First-principles data

Experiment gives WSi2 (I4/mmm) a highest zone-centre phonon of 450 cm⁻¹ (film, Raman scattering). With DFT-PBEsol, we obtain for hexagonal WSi2 in P6222 (-1% biaxial strain in the (10-10) plane) (remark: without LO-TO splitting) a highest phonon wavenumber at q = 0 (without LO–TO splitting) of 435 cm⁻¹.
With DFT-PBEsol, we obtain for rhombohedral Ca2SeTe in R3m, rhombohedral (remark: without LO-TO splitting) a highest phonon wavenumber at q = 0 (without LO–TO splitting) of 222 cm⁻¹.
Calculations on tetragonal Ga2Al3P5 in I-4m2, tetragonal (pressure: 3 GPa) with DFT (r2SCAN) (remark: without LO-TO splitting) yield a highest phonon wavenumber at q = 0 (without LO–TO splitting) of 494 cm⁻¹.
Calculations on RuNi2Ag in R-3m (on the lattice of CoNi2Ag) with PET-OMat-S (machine-learned potential) (remark: without LO-TO splitting) yield a highest phonon wavenumber at q = 0 (without LO–TO splitting) of 280 cm⁻¹.
With DFT (r2SCAN), we obtain for monoclinic LaIn2BiTe4 in P2/m, monoclinic (under biaxial strain of +3.6% in the (001) plane, other dimensions fixed) (remark: without LO-TO splitting) a highest phonon wavenumber at q = 0 (without LO–TO splitting) of 122 cm⁻¹.
Experiment gives PbWO4 (I41/a) a highest zone-centre phonon of 905 cm⁻¹ (scheelite, single crystal, Raman, Ag mode). Calculations on scheelite-type PbWO4 in I4_1/a, tetragonal with DFT (r2SCAN) (remark: without LO-TO splitting) yield a highest phonon wavenumber at q = 0 (without LO–TO splitting) of 918 cm⁻¹.
Calculations on hexagonal Y2Cl3I3 in P-6, hexagonal with PET-MAD-S 1.6 (machine-learned potential) (remark: doubtful: it relaxed to a cell whose proportions differ from the given one's by over 8%; without LO-TO splitting) yield a highest phonon wavenumber at q = 0 (without LO–TO splitting) of 269 cm⁻¹.
Calculations on triclinic MgCdZnS3 in P1, triclinic (using the MgCdZnSe3 cell parameters) with DFT (r2SCAN) (remark: without LO-TO splitting) yield a highest phonon wavenumber at q = 0 (without LO–TO splitting) of 272 cm⁻¹.
Calculations on CsCdP in P4/nmm with DFT-PBEsol (remark: without LO-TO splitting) yield a highest phonon wavenumber at q = 0 (without LO–TO splitting) of 248 cm⁻¹.
Experimentally, TiO2 (P42/mnm) has a highest zone-centre phonon of 826 cm⁻¹ (rutile, B2g, highest Raman-active mode). Calculations on rutile TiO2 in P4_2/mnm, tetragonal with DFT-PBEsol (remark: without LO-TO splitting) yield a highest phonon wavenumber at q = 0 (without LO–TO splitting) of 794 cm⁻¹.
With PET-MAD-S 1.6+D3(BJ) (machine-learned potential), we obtain for monoclinic Te4Sb3AsBr4 in Cm, monoclinic (remark: without LO-TO splitting) a highest phonon wavenumber at q = 0 (without LO–TO splitting) of 195 cm⁻¹.
Calculations on tetragonal MgCd4S3Te2 in I-4m2, tetragonal with DFT-PBEsol (remark: without LO-TO splitting) yield a highest phonon wavenumber at q = 0 (without LO–TO splitting) of 302 cm⁻¹.
With DFT-PBEsol, we obtain for tetragonal RbLi2F3 in I4/mmm, tetragonal (remark: without LO-TO splitting) a highest phonon wavenumber at q = 0 (without LO–TO splitting) of 467 cm⁻¹.
Calculations on rhombohedral In3ScO6 in R-3, rhombohedral (using the Y3ScO6 cell parameters) with DFT (r2SCAN) (remark: without LO-TO splitting) yield a highest phonon wavenumber at q = 0 (without LO–TO splitting) of 585 cm⁻¹.
Calculations on tetragonal Lu3Ni2Au in P4/mmm, tetragonal with DFT-PBEsol (remark: without LO-TO splitting) yield a highest phonon wavenumber at q = 0 (without LO–TO splitting) of 144 cm⁻¹.
Calculations on rhombohedral Pb2Zn2S3Te in R3m, rhombohedral with DFT (LDA) (remark: without LO-TO splitting) yield a highest phonon wavenumber at q = 0 (without LO–TO splitting) of 318 cm⁻¹.
With PET-OMat-S (machine-learned potential), we obtain for trigonal BaSrZn2In2 in P-3m1, trigonal (remark: without LO-TO splitting) a highest phonon wavenumber at q = 0 (without LO–TO splitting) of 138 cm⁻¹.
With hybrid DFT (HSE06), we obtain for tetragonal Mg4PdAl in I422, tetragonal (remark: without LO-TO splitting) a highest phonon wavenumber at q = 0 (without LO–TO splitting) of 324 cm⁻¹.
Calculations on tetragonal Zr2AuAs4 in P-4m2, tetragonal with hybrid DFT (HSE06) (remark: without LO-TO splitting) yield a highest phonon wavenumber at q = 0 (without LO–TO splitting) of 230 cm⁻¹.
With MACE-MPA-0 (machine-learned potential), we obtain for monoclinic Nb4CN3 in Pm, monoclinic (remark: without LO-TO splitting) a highest phonon wavenumber at q = 0 (without LO–TO splitting) of 640 cm⁻¹.
With DFT (LDA), we obtain for trigonal In4N2PSb in P3m1, trigonal (remark: without LO-TO splitting) a highest phonon wavenumber at q = 0 (without LO–TO splitting) of 502 cm⁻¹.
With hybrid DFT (HSE06), we obtain for HfIr in P4/mmm (remark: without LO-TO splitting) a highest phonon wavenumber at q = 0 (without LO–TO splitting) of 136 cm⁻¹.
Calculations on monoclinic Ni4HgSb in C2/m, monoclinic with MACE-MPA-0 (machine-learned potential) (remark: without LO-TO splitting) yield a highest phonon wavenumber at q = 0 (without LO–TO splitting) of 185 cm⁻¹.
With PET-OMat-S (machine-learned potential), we obtain for cubic Mn3Ga in Fm-3m, cubic (remark: without LO-TO splitting) a highest phonon wavenumber at q = 0 (without LO–TO splitting) of 266 cm⁻¹.
Calculations on rhombohedral PdAlO2 in R-3m, rhombohedral with DFT-PBEsol (remark: without LO-TO splitting) yield a highest phonon wavenumber at q = 0 (without LO–TO splitting) of 755 cm⁻¹.
With DFT-PBEsol, we obtain for cubic CaMgScIn in F-43m, cubic (remark: without LO-TO splitting) a highest phonon wavenumber at q = 0 (without LO–TO splitting) of 230 cm⁻¹.
Calculations on hexagonal LiBeAs in P6_3mc, hexagonal with PET-MAD-S 1.6 (machine-learned potential) (remark: without LO-TO splitting) yield a highest phonon wavenumber at q = 0 (without LO–TO splitting) of 517 cm⁻¹.
With DFT-PBEsol, we obtain for tetragonal Mg3BN3 in P4/mmm, tetragonal (+3.6% [110]/[001] shear strain) (remark: without LO-TO splitting) a highest phonon wavenumber at q = 0 (without LO–TO splitting) of 1740 cm⁻¹.
Calculations on Sc2ZnPd in Fm-3m with DFT-PBEsol (remark: without LO-TO splitting) yield a highest phonon wavenumber at q = 0 (without LO–TO splitting) of 230 cm⁻¹.
Calculations on Ta2NbRu6Pt3 in C2/m with DFT-PBEsol (remark: without LO-TO splitting) yield a highest phonon wavenumber at q = 0 (without LO–TO splitting) of 237 cm⁻¹.
With DFT-PBEsol, we obtain for beta-BiAsO4 (-0.5% (110) biaxial strain) (remark: without LO-TO splitting) a highest phonon wavenumber at q = 0 (without LO–TO splitting) of 780 cm⁻¹.
When HgS (P3221) is measured, the highest zone-centre phonon is 342 cm⁻¹ (Raman and infrared spectroscopy). With rev-vdW-DF2, we obtain for alpha-HgS (remark: without LO-TO splitting) a highest phonon wavenumber at q = 0 (without LO–TO splitting) of 315 cm⁻¹.